Simulation summary

Cu3 P1 S3 Se1 [Pc, No. 7] | r2SCAN+rVV10 | calculated energy band gap 1.14 eV; vs measured: Cu3 P1 S3 Se1 (Pmn21): band gap = 2.06 eV (photoelectrochemical analysis)
Se1 Sn1 [Cmc2₁, No. 36] | DD-r2SCANH with spin-orbit coupling | calculated energy band gap 0.94 eV; vs measured: Se1 Sn1 (Pnma): band gap = 0.9 eV (approximate)